Simulation summary

When orthorhombic La3Ir4Zn4 (Immm) is calculated with r²SCAN, the La 5d contribution to N(EF) in states per eV per La atom is 0.37, the La 4f contribution to N(EF) in states per eV per La atom is 0.067, the Ir 5d contribution to N(EF) in states per eV per Ir atom is 0.37 and the Zn 3d contribution to N(EF) in states per eV per Zn atom is 0.010.

When orthorhombic SbAsTe3 (Pnma) is calculated with r2SCAN+rVV10, the electron band mass is 0.25 m₀.

We ran r2SCAN+U on cubic perovskite KMnF3 (Pm-3m) and found that its shear elastic modulus is 31.5 GPa, its elastic modulus is 82.1 GPa, its Poisson's ratio is 0.30, its density is 3.39 g/cm^3, its bulk modulus is 69.2 GPa and its Ranganathan–Ostoja-Starzewski anisotropy index is 0.42. Measurements on KMnF3 (Pm-3m) find a shear modulus of 32.5 GPa (VRH average of elastic constants of Aleksandrov et al.), a Poisson's ratio of 0.294 (cubic perovskite, 298 K, Hill average of single-crystal elastic constants, ultrasonic pulse), a density of 3.42 g/cm³ (perovskite) and a bulk modulus of 64 GPa (cubic perovskite, 298 K, Murnaghan equation of state fit, X-ray diffraction under pressure).

When orthorhombic TbCoGa (Pnma) is calculated with r²SCAN (remark: 4f levels left out), the calculated band gap is 0.00 eV.

When the 193Ir Mössbauer spectrum of SrCoIrAs2 (I-4m2) is calculated with r²SCAN, the Ir isomer shift relative to Ir metal is -0.37 mm/s.

We ran r²SCAN on K2UPuN4 (P2/m) and found that its E above hull is 0.0 meV per atom, its cohesion energy is 4.83 eV per atom, its density is 7.46 g/cm^3 and its formation enthalpy with spin-orbit coupling is -1.181 eV per atom.

When monoclinic TiIrP (P2_1/m) is calculated with r²SCAN, the atomic volume is 13.9 Å³/atom.

When HfNbCAs (P63mc) is calculated with r²SCAN, the mean imaginary part of the interband dielectric function from 800 to 2500 nm is 38.